Computed values

compound, space group, observed, theory, atomic volume [Å^3/atom]
PdGa, Pm-3m, "PdGa (P213): volume = 14.68 Å³/atom (295 K, diffraction)", MS-PBEl, 14.3
orthorhombic V2Ag5Au3, "Amm2, #38", -, BEEF-vdW, 17.9